Calculated properties

face-centered cubic Ni(001) (slab thickness = 10.4 Å) was studied in MACE-MPA-0 (machine-learned potential), where its surface energy equals 3.28 J/m2. In experiments on Ni (Fm-3m), the mean surface energy is 2.28 J/m².

Within PBE, the (0001) surface of In2S3 [R-3c] (11.7 Å film) is found to have a calculated smallest direct gap of 0.950 eV. Measurements on bulk In2S3 (β, I41/amd) find a smallest direct gap of 2.0 eV (300 K, optical).

A 2D sheet of Be₂PI [R3m] (1L nanosheet) was studied in HSE06 (remark: doubtful), where its electron affinity equals 3.41 eV.

The neutral point defect Hᵢ in CoNiSi₄ [R3̄m] (supercell size: 24 atoms) was studied in PBE (remark: doubtful: the average over energy may be far from the value at the Fermi level itself, and can even change the other way), where its density of states within about 0.4 eV of the Fermi level equals 0.168 states/eV per atom.

Within PET-OMAD-S (machine-learned potential), ordered Zr₀.₅Ti₀.₅Ge [R3̄m] is found to have a volume of 18.2 Å³/atom.

Within PBEsol, HgZnSSe(112̄0) [R3m] (slab thickness = 8.1 Å) is found to have an electron affinity of 4.50 eV.

alpha-LaC₂(110) (slab thickness = 8.4 Å) was studied in r2SCAN, where its calculated band gap equals 0.00 eV. In experiments on bulk LaC2 (I4/mmm), the band gap is 0 eV (a metal, no gap).

Within r2SCAN, a (100) film of MnFeB2 (about 7 Å thick (on the ordered crystal's own axes), with Os for the outermost Fe) is found to have a magnetic moment of 0.87 μB/atom.

MgCdSnGeO₆ [R3] was studied in SevenNet-0+D3(BJ) (machine-learned potential), where its elastic Debye temperature equals 454.6 K.

TiCoSi(010) [Pnma] (slab thickness = 5.5 Å) was studied in PBEsol, where its mean distance to the nearest neighbour equals 2.342 Å, its distance between the film's outermost nuclei equals 3.876 Å and its shortest distance between two atoms equals 2.270 Å.

Within PBE0@PBE, a sheet of SnPS3 [R-3] (2 layers) is found to have an electron affinity of 3.54 eV.

Within PBE, the (100) surface of VTaO4 [Cmmm] (13.1 Å film) is found to have a magnetic moment of 0.31 μB/atom.